Computed values

When Al2PSb [P3m1] is calculated with GGA-PBE (remark: doubtful: it includes the strain energy of another functional's geometry), the ΔHf is -0.33 eV/atom.

When I substituting for S in antifluorite Rb2S [Fm-3m] (25% I) is calculated with GGA-PBEsol, the a-axis length is 7.954 Å, the mean distance between the dopant and its 8 nearest neighbours is 3.689 Å and the atomic volume change ΔΩ/Ω0 is 11.70 %.

We ran r²SCAN on In3Ga2As5 [Cm] and found that its average volume per atom is 26.2 Å^3/atom.

When a Bi atom occupying a Mg lattice site in rhombohedral AlInMgO4 [R3m] (1/4 substitution) is calculated with GGA-PBEsol, the theoretical width of the largest electronic gap close to EF is 1.896 eV and the theoretical energy separation between the highest filled and lowest empty states is 0.000 eV.

When the monoclinic ordered In0.75Ga0.25N(010) surface [Cm] (t_film = 5.2 Å) is calculated with SCAN, the ionization potential (IP) is 5.48 eV.

We ran GGA-PBEsol on orthorhombic WTa [Cmme] and found that its electronic DOS in a window of about ±0.2 eV centered on the Fermi energy is 0.694 states/eV per atom and its mean Fermi speed is 5.962 10⁵ m/s.

We ran LDA on Au2Cu [P-3m1] and found that its electronic DOS in a window of about ±0.2 eV centered on the Fermi energy is 0.279 states/eV per atom and its mean Fermi speed is 11.55 10⁵ m/s.

When a neutral missing Se atom (site 4 of 4) in triclinic ReMoS2Se2 [P1] (24-atom supercell, referenced to the pure elements) is calculated with PBE+D3(BJ) (remark: doubtful: the cells may differ in a second way, such as a distortion that only some of them made, so their differences needn't come from the stated change), the defect formation energy is 1.59 eV.

When a neutral Ga-on-In antisite in InGaAlAs3 [Imm2] (30-atom cell) is calculated with HSE, the theoretical width of the largest electronic gap close to EF is 1.161 eV and the theoretical energy separation between the highest filled and lowest empty states is 1.161 eV.

We ran PET-OMat-S (machine-learned potential) on the aluminium antimonide(110) surface (t_film = 8.8 Å) and found that its surface energy σ is 0.54 J/m^2.

When the orthorhombic Al2GaAsSb2(100) surface [Imm2] (t_film = 6.4 Å) is calculated with PBE+D3(BJ), the E_vac − E_CBM is 4.87 eV.

When a neutral H interstitial defect in tetragonal ZrHfSi2O8 [I-4m2] (36-atom supercell, referenced to the pure elements) is calculated with GGA-PBE (remark: doubtful), the defect formation energy is 3.06 eV.

We ran LDA on the (110) surface of Heusler MnCo2Si [Fm-3m] (5.8 Å film) and found that its surface energy σ is 2.58 J/m^2.

When an In atom occupying a Sn lattice site (site 8 of 10) in triclinic Sn5Ge [P1] (1/20 substitution) is calculated with GGA-PBE (remark: doubtful: it includes the strain energy of another functional's geometry), the ΔE_sub is 0.30 eV.

We ran vdW-DF-C09 on a neutral missing Nb atom in hexagonal WNbS4 [P-6m2] (24 atoms/cell) and found that its electronic DOS in a window of about ±0.4 eV centered on the Fermi energy is 0.266 states/eV per atom.

When the β-tritin tetranitride(0001) surface (t_film = 6.9 Å) is calculated with RPBE, the theoretical energy gap is 0.28 eV. In experiments on bulk Sn3N4 (γ, spinel, Fd-3m), the band gap is 1.55 eV.

When tetragonal Ni6Pd6CoFeV2 [I-42m] is calculated with PW91, the net magnetic moment μ is 0.52 μB/atom.

When the orthorhombic Cd5S2Se2Te(100) surface [Imm2] (t_film = 6.4 Å) is calculated with GGA-PBEsol, the average distance from each atom to its closest neighbor is 2.546 Å, the slab thickness between the outermost nuclei is 5.046 Å and the minimum interatomic distance is 2.463 Å.

When SnPbSi2CGe3 [Pm] is calculated with PBE+D3(BJ), the electronic DOS in a window of about ±0.4 eV centered on the Fermi energy is 0.151 states/eV per atom.

We ran HSE06@PBE on the (10-10) surface of MgTe [P63mc] (11.8 Å film) and found that its theoretical minimum direct band gap is 2.766 eV. As measured, bulk MgTe (F-43m) has a band gap of 3.5 eV (quoted in the Experimental column of Table 1).

When the orthorhombic NbTaHfC3(100) surface [Imm2] (t_film = 9.5 Å) is calculated with PET-MAD-S 1.6 (machine-learned potential), the surface energy σ is 3.65 J/m^2.

When orthorhombic lead aluminate [Ama2] is calculated with PBE0@PBE, the theoretical energy gap is 6.09 eV.

We ran r²SCAN on monoclinic AlGa2In3N6 [Cm] and found that its directionally averaged hole effective mass (harmonic mean) is 0.396 mₑ and its E_mix (ref. Ga5AlN6 and In5AlN6, both P31m) is 6.302 meV per atom.

We ran GGA-PBE on NiPt [R-3m] and found that its a-axis length is 2.716 Å, its c lattice constant is 12.74 Å, its theoretical density is 15.53 g/cm³, its average distance from each atom to its closest neighbor is 2.639 Å and its minimum interatomic distance is 2.639 Å.